DFT results

Compound; Space group; Theory; Volume [A^3/atom]; lab value
Cd2V2O7; C2/m; DFT-LDA; 13.4; Cd2V2O7 (P-1): volume 12.79 Å³/atom (296 K, diffraction)
Mg₄PBr₅; P-62m, #189; CHGNet 0.3.0 (machine-learned potential); 28.7; -
Nb2MoReS8; Pmm2; rev-vdW-DF2; 18.3; -
ordered In₀.₇₅Ga₀.₂₅As; P-43m, #215; PBE+D3(BJ); 27.6; -
AgCdAsO₄; Cmcm, #63; DFT-LDA; 12.9; -
VBiC₂; P6₃mc, #186; PET-OMat-S+D3(BJ) (machine-learned potential); 16.2; -
Pb₂SrBaO₆; Imm2, #44; revPBE; 16.4; -
rutile MgF2; P42/mnm; GGA-PBEsol; 11.0; volume 10.73 Å³/atom (diffraction)
SiC; P6₃/mmc, #194; MACE-MPA-0 (machine-learned potential); 9.1; SiC (51-layer polytype, R3m): volume 10.34 Å³/atom (diffraction)
Na3YCl6; R-3; GGA-PBEsol; 26.4; Na3YCl6 (P21/c): volume 25.23 Å³/atom (293 K, diffraction)
SnSiGe2; I-42d; PET-OMAD-S (machine-learned potential); 24.5; -
Zn3Tl3Al2GaO12; Cm; GGA-PBE; 12.4; -
Bi₃Pd₂Ru; R-3c, #167; GGA-PBEsol; 21.5; -
monoclinic KO₃Cl; -; PBEsol+D3(BJ); 16.0; volume 17.05 Å³/atom (diffraction)
tetragonal WSi₂; I4/mmm, #139; GGA-PBEsol; 13.4; volume 13.48 Å³/atom (diffraction)
Al3As2PO12; C2; GGA-PBEsol; 13.6; -
NiPtCoFe₃; Amm2, #38; EAM (force field); 11.6; -
HfSnSe4; Cm; PBE+D3(BJ); 25.3; -
ReMoS₂Se₂; Cm, #8; PBE+D3(BJ); 18.1; -
TaNaSO₂; P4/mmm, #123; DFT-LDA; 14.8; -
Rb₂O₆IBr; R3m, #160; WC; 17.3; -
W₃SnS₄Se₄; P-6m2, #187; rVV10; 21.1; -
ZrCaSb₂; R-3m, #166; SevenNet-0 (machine-learned potential); 28.6; -
NiZnInBi; P3m1; GGA-PBEsol; 19.9; -
Al5NP4; Imm2; PET-OMat-S+D3(BJ) (machine-learned potential); 17.8; -
Ga₃As₂N; Cmc2₁, #36; GGA-PBEsol; 18.1; -
ordered Mg₀.₂₅Zn₀.₇₅Te; P-43m, #215; GGA-PBE; 30.7; -
Bi₂HfSrSb₄; P4/mmm, #123; GGA-PBEsol; 27.2; -
AlBNAs; P-6m2, #187; PBE+D3(BJ); 15.2; -
CdZnMg₄O₆; Pm, #6; GGA-PBEsol; 10.1; -
orthorhombic tridymite (SiO2); C2221; MACE-MPA-0 (machine-learned potential); 15.8; volume 15.08 Å³/atom (diffraction)
Ca₄CTeI₂; C2/m, #12; GGA-PBE; 30.1; -